SrY2Se4 in Pnma, no. 62 | r²SCAN+rVV10 | lattice contribution to the thermal conductivity at 300 K, maximized over direction (Boltzmann equation, r2SCAN functional) 3.37 W m-1 K-1
Sr3UO6 in P21/c, no. 14 | HSE06 | lattice thermal conductivity κ_a at 300 K (Boltzmann transport, HSE06 hybrid functional) 1.54 W m-1 K-1 | lattice thermal conductivity along the b axis at 300 K from the Boltzmann transport equation with HSE06 1.49 W m-1 K-1 | HSE06 lattice thermal conductivity κ_lat in the c direction at 300 K from the phonon Boltzmann equation 1.53 W m-1 K-1 | Λ at κ_cum/κ_L = 0.5 (HSE06 phonon BTE, 300 K) 6.9 nm | direction-averaged LTC in the isotopically pure limit at 300 K (phonon BTE at the HSE06 level) 1.52 W m-1 K-1 | relative weight of the four-phonon channel in the scattering of phonons that carry heat, from HSE06-based Boltzmann transport at 300 K 23.3 %
SrGa2P2 in R-3m, no. 166 | G0W0 from r²SCAN, with spin-orbit coupling where it matters, averaged at 300 K, over all directions | direction-averaged hole mass from G0W0 0.173 mₑ
La4SnTe3 in I4/mmm, no. 139 | phonons alone in r²SCAN, at 300 K | electron MFP at 300 K from r²SCAN 8.7 nm
CaZn2P2 in P-3m1, no. 164, temperature: 600, bands: hse06, carriers: holes, doping: 19 | AMSET without the carriers' screening of phonons (r²SCAN's bands fitted to HSE06's, with spin-orbit coupling) | Seebeck coefficient calculated with AMSET at 600 K and a hole concentration of 10¹⁹ cm⁻³ 356 μV K⁻¹ | (S²σ)_max for hole doping (AMSET, T = 600 K) 20.0 μW/(cm K²) | AMSET best-axis power factor S²σ at optimal hole doping at 600 K 20.5 μW/(cm K²) | ratio of the maximum p-type power factor along the best axis to the worst-axis power factor at the same carrier concentration (AMSET, 600 K) 1.1 | peak p-type ZT at 600 K with an assumed lattice thermal conductivity 0.61
LaCu2Ge2 in I4/mmm, (102) surface | r2SCAN | work function φ 3.38 eV
RhHgTl3 in Pm-3m, no. 221 | r²SCAN+rVV10 | mean atomic volume 28.5 A^3/atom
Ba2YbSbO6 in Fm-3m, no. 225 | r2SCAN | mean atomic volume 14.7 A^3/atom [experiment: volume = 14.65 Å³/atom (diffraction)]
LaP3O9 in C2221, no. 20 | r²SCAN+rVV10 | density 3.49 g/cm³ | decomposition energy ΔE_d (compound minus competing phases) -4 meV per atom | crystal binding energy relative to isolated atoms 5.86 eV atom⁻¹ [experiment: LaP3O9 (amorphous): density = 3.26 g/cm³ (melt-quenched glass)]
chalcopyrite BeSiSb2 in I-42d, no. 122 | HSE06+D3 | magnetic moment 0.00 Bohr magnetons per atom
ordered Mg0.2Zn0.8Se in Cmc21, no. 36 | a switching path (energies and Berry phases in r²SCAN) | theoretical polarization switching field 35.2 MV/cm
Sr9Cu2Zn4O14 in C2/m, no. 12 | r2SCAN | density 5.21 g/cm³ | decomposition energy ΔE_d (compound minus competing phases) 2 meV per atom | crystal binding energy relative to isolated atoms 4.77 eV atom⁻¹
AgAsO4 in C2/c, no. 15 | r²SCAN+U | shear elastic modulus 17 GPa | Young's modulus E 44 GPa
NaCd2InTe4 in I-4, no. 82 | HSE06 | calculated minimum direct energy gap 1.59 eV
β-NaVO3 in Pnma | r2SCAN | calculated minimum direct energy gap 3.43 eV [experiment: NaVO3 (C2/c): band gap = 3.1 eV (powder, 295 K, diffuse reflectance)]
(10-12) AlTi2V2N3 surface in P63/mmc, no. 194 | r2SCAN | surface energy γ 1.97 J/m²
Ca3Mn2O7 in Cmc21, no. 36 | r²SCAN+U (remark: without scattering by spins) | r2SCAN+U phonon thermal conductivity in the a direction at 300 K from Boltzmann transport theory 4.36 W m-1 K-1 | r2SCAN+U phonon thermal conductivity in the b direction at 300 K from the Boltzmann transport equation 4.69 W m-1 K-1 | c-axis lattice thermal conductivity at 300 K from the Boltzmann transport equation with r2SCAN+U 4.96 W m-1 K-1 | phonon thermal conductivity κ_ph in the direction where it is highest, from the Boltzmann equation with r2SCAN+U at 300 K 4.96 W m-1 K-1 | directionally averaged isotopically pure lattice thermal conductivity κ_lat at 300 K from the Boltzmann transport equation with r²SCAN+U 4.68 W m-1 K-1
(10-17) Ti5Sn2 surface in R-3m, no. 166 | r2SCAN | work function φ 4.19 eV
VPd6Al in P4/mmm, no. 123 | PBEsol | K_0 205 GPa
Sb4S3 in R-3m, (0001) surface | r²SCAN+D4 | surface energy γ 0.15 J/m²
Ti3Sn in Pm-3m, no. 221 | r²SCAN+rVV10 | energy width of the hyperbolic regime 0.00 eV | C*_ab 5 | lightness index L* 79 | color coordinate a* -2 | b* component in CIE L*a*b* color space 5 | smallest eigenvalue of the plasma frequency tensor 3.47 eV
MgMnO3 ilmenite | Boltzmann equation in r²SCAN+U | proportion of κ_lat due to intermode phonon tunnelling at 300 K (Boltzmann transport, r²SCAN+U) 1.37 % | r2SCAN+U average phonon linewidth-to-frequency ratio at 300 K 0.8 %
ordered AgGa0.5Al0.5Se2 in I-4, no. 82 | perturbation theory (r²SCAN) | ε_inf specified in the AMSET settings 6.8
Sr5Nb4O15 in P-3c1, no. 165 | r²SCAN+rVV10 | magnetic moment 0.00 Bohr magnetons per atom
eulytine (Bi4Si3O12) | HSE06 | calculated E_g 5.35 eV [experiment: optical gap = 4.35 eV (single crystal, transmission cut-off wavelength)]
post-perovskite CaPtO3 | HSE06 | calculated minimum direct energy gap 3.27 eV | density 8.29 g/cm³ | decomposition energy ΔE_d (compound minus competing phases) 12 meV per atom
BaY2O4 in Pnma, no. 62 | r²SCAN, of the electrons alone, at long wavelengths | Δn 0.029 | index of refraction 2.001
ErGeH in Cmcm, no. 63 | r²SCAN+rVV10 | shear elastic modulus 57 GPa | Young's modulus E 143 GPa
MnCoGe in P63mc, no. 186, j: 1.2, double counting: fixed, bands: r2scan, kelvin: 600 | r²SCAN+DMFT at 600 K with J = 1.2 eV and a fixed double counting | sensitivity of the electrical resistivity to a factor-of-ten decrease in the assumed scattering rate 26 % | thermoelectric power factor S²σ of the paramagnetic phase at 600 K from DMFT 0.5 μW/(cm K²) | electronic contribution to the thermal conductivity of the paramagnetic phase at 600 K (DMFT) 11.4 W m-1 K-1
Mn2FeWO6 in P1, no. 1 | r²SCAN+U | shear elastic modulus 53 GPa | Young's modulus E 142 GPa
Ag2CdSiTeSe3 in Pc, no. 7 | HSE06 | E_f -0.42 eV atom⁻¹
Ni3TeSe in R3, no. 146 | r²SCAN+rVV10 | K_0 113 GPa